When Mn2Ir in C2/m (at 3 GPa) is calculated with BEEF-vdW, the density of states N(E) averaged over approximately E_F ± 0.2 eV is 1.019 states/eV per atom.
We ran rVV10 on CS₁₄ in #166 (at 1 GPa) (remark: without LO-TO splitting) and found that its highest optical phonon frequency at Γ is 1483 cm-1.
We ran SOGGA on Mn₂NiPdAl₄ in #47 and found that its calculated electronic band gap is 0.00 eV.
We ran PET-OMat-S (machine-learned potential) on FeMn3Ni3 in R3m and found that its bulk modulus B_0 is 151 GPa.
We ran r2SCAN on TiCo₂Si₆ in #164 and found that its D_calc is 4.449 g/cc, its average nearest-neighbor distance is 2.310 Å, its unit-cell parameter a is 3.647 Å, its c is 10.83 Å and its average Co-site bond length (8 nearest neighbors) is 2.294 Å.
We ran PBEsol on rock-salt InN in Fm-3m (-1.6% biaxial strain in the (001) plane) and found that its D_calc is 8.663 g/cc, its average nearest-neighbor distance is 2.288 Å, its shortest In nearest-neighbour distance is 2.288 Å, its maximum distance from In to its first-shell neighbors is 2.359 Å and its perpendicular strain ε_⊥ along the (001) normal is 1.454 %. When unstrained InN (wurtzite, P63mc) is measured, the density is 6810 kg/m³, or 6.81 g/cm³ (300 K).
When Ag₂FeCuSb₂O₈ in #81 is calculated with PBEsol, the magnetization M is 0.36 μ_B/atom.
When RuAg₂CuO₄ in #10 is calculated with PBEsol (remark: doubtful), the V/N is 12.3 A^3/atom.
We ran SevenNet-0 (machine-learned potential) on KBa2PtO6 in P4/mmm and found that its heat of formation is -1.17 eV/atom.
When MgYRh₂Si₂ in #164 is calculated with HSE06, the C33 is 179.1 GPa, the C44 is 65.88 GPa, the Hill-averaged Poisson ratio is 0.267, the longitudinal sound speed in the polycrystalline material is 5.837 km s⁻¹, the transverse sound velocity v_t of the polycrystalline aggregate is 3.292 km s⁻¹ and the θ_D from the mean sound velocity is 427.0 K.
We ran PBEsol on MnP-type PdSn (under uniaxial strain of +0.8% in the [010] direction) and found that its V/N is 19.0 A^3/atom. As measured, unstrained PdSn (Pnma) has a volume of 18.74 Å³/atom (diffraction).
When Al₂SSe₂ in #9 is calculated with HSE06, the shortest Al nearest-neighbour distance is 2.181 Å and the maximum distance from Al to its first-shell neighbors is 2.438 Å.
When ordered Cd₀.₇₅Hg₀.₂₅Se in #6 (-3.6% biaxial strain parallel to (100), zero out-of-plane strain) is calculated with PBE0, the calculated electronic band gap is 1.85 eV.
When CoPt₂Pd₂ in #139 is calculated with r2SCAN, the magnetization M is 0.66 μ_B/atom.
When MoCo₅PtAl in #38 is calculated with MACE-MPA-0 (machine-learned potential), the V/N is 12.2 A^3/atom.
When L21 MnCo₂Sn is calculated with BLYP, the density of states N(E) averaged over approximately E_F ± 0.2 eV is 0.305 states/eV per atom, the Fermi velocity averaged over the Fermi surface is 5.683 10⁵ m/s, the spin polarization near the Fermi level is 85.81 % and the largest local spin magnetic moment μ_spin is 3.107 μ_B. Experiment gives it an ordered moment of 4 μB (L2_1, for Mn).
When Hf₂Sn₃S₆Se₄ in #156 is calculated with rev-vdW-DF2, the CBM effective mass is 0.54 mₑ.
We ran GFN1-xTB (tight binding) on Cu₈Al in #139 and found that its C44 is 15.99 GPa, its Hill-averaged Poisson ratio is 0.416, its longitudinal sound speed in the polycrystalline material is 3.274 km s⁻¹, its transverse sound velocity v_t of the polycrystalline aggregate is 1.244 km s⁻¹ and its θ_D from the mean sound velocity is 172.3 K.
We ran HSE06 on MoCrSb4 in Cm and found that its calculated electronic band gap is 0.00 eV.
We ran HSE06 on Sm₂ZnSi in #123 (remark: doubtful) and found that its density of states N(E) averaged over approximately E_F ± 0.2 eV is 0.770 states/eV per atom.
When Ba₂Al₂O₅ in #123 (at 20 GPa) is calculated with r2SCAN, the C33 is 358.4 GPa, the C44 is 118.6 GPa, the Hill-averaged Poisson ratio is 0.288, the longitudinal sound speed in the polycrystalline material is 7.624 km s⁻¹, the transverse sound velocity v_t of the polycrystalline aggregate is 4.161 km s⁻¹ and the θ_D from the mean sound velocity is 604.9 K.
We ran HSE06+D3(BJ) on Hf₂SnS₄Te₂ in #156 (biaxial ε_∥ = -2.4%, (0001) plane) and found that its density of states N(E) averaged over approximately E_F ± 0.2 eV is 0.167 states/eV per atom.
We ran PBEsol on ordered Ta₀.₅Nb₀.₅Sn₂ in #97 (biaxial ε_∥ = +3%, (110) plane) and found that its V/N is 22.7 A^3/atom.
When YMnPdGe₂ in #119 is calculated with PET-OMat-S (machine-learned potential), the bulk modulus B_0 is 95 GPa.